DFT results

| compound | symmetry | case | observed | method | remark | result |
|---|---|---|---|---|---|---|
| intermetallic ZnPd2Cu | No. 225 | - | - | r2SCAN | without LO-TO splitting | highest zone-center phonon 210 cm-1 |
| PbLa2TiO6 (lead lanthanum titanium oxide) | No. 148 | - | - | PBEsol | - | lowest optical phonon at the zone centre (negative if imaginary) 77.26 cm⁻¹; mean electronic relative permittivity 6.364; long-wavelength refractive index (mean over directions) 2.523; birefringence (extraordinary less ordinary index) -0.087 |
| KSrRhH6 | F-43m | +2% biaxial strain in the (110) plane | - | RS-DDH | - | calculated smallest direct gap 5.564 eV |
| Sc2B (scandium boride) | No. 164 | lattice parameters set to Sc2C values | - | HSE06+D3(BJ) | - | calculated band gap 0.00 eV |
| ScPtAl | P-62m | on the lattice of ScPtGa | - | r2SCAN+SOC | - | density of states within about 0.2 eV of the Fermi level 0.586 states/eV per atom |
| LuAuO2 (lutetium gold oxide) | No. 194 | - | - | mBEEF | - | formation energy -2.43 eV/atom |
| RbLi2YCl6 (rubidium lithium yttrium chloride) | No. 148 | at 4 gigapascals | - | r2SCAN+D3(BJ)-ATM | - | lowest optical phonon at the zone centre (negative if imaginary) 53.46 cm⁻¹; mean electronic relative permittivity 2.685; long-wavelength refractive index (mean over directions) 1.639; birefringence (extraordinary less ordinary index) -0.077 |
| intermetallic ZnInGa3 | No. 8 | - | - | r2SCAN | - | calculated band gap 0.00 eV |
| TiTaRu4Al2 | P4/mmm | - | - | optB88-vdW | - | formation energy -0.76 eV/atom |
| intermetallic IrRhZnAl | No. 216 | - | - | AM05 | - | density of states within about 0.2 eV of the Fermi level 0.253 states/eV per atom; mean Fermi velocity 9.016 10⁵ m/s |
| lanthanum disilicate (La2Si2O7) | No. 12 | - | La2Si2O7 (type G (pseudo-orthorhombic, P21/n), P21/c): density 4.61 g/cm³ (powder, 293 K, pycnometer) | r2SCAN | - | density 4.580 g/cm³; mean distance to the nearest neighbour 1.771 Å; lattice constant a 7.269 Å; lattice constant b 9.491 Å; lattice constant c 4.772 Å; β of the conventional cell 100.8 ° |
| wurtzite BAs | P63mc | +1% biaxial strain in the (10-10) plane | unstrained BAs (F-43m): volume 13.63 Å³/atom (diffraction) | PET-OMat-S (machine-learned potential) | - | volume 14.2 Å³/atom |
| intermetallic LuScZnIn | No. 139 | under biaxial strain of -1.5% in the (110) plane | - | HSE06 | - | calculated band gap 0.00 eV |
| TaVGe (tantalum vanadium germanide) | No. 129 | - | - | PET-OMAD-S (machine-learned potential) | without LO-TO splitting | highest zone-center phonon 315 cm-1 |
| pyrite-type SiN2 | - | +1% axial strain in the [110] direction | - | DD-RSH-CAM | - | calculated smallest direct gap 8.145 eV |
| PdCaGeSi2 | No. 107 | - | - | PBEsol | - | volume 18.1 Å³/atom |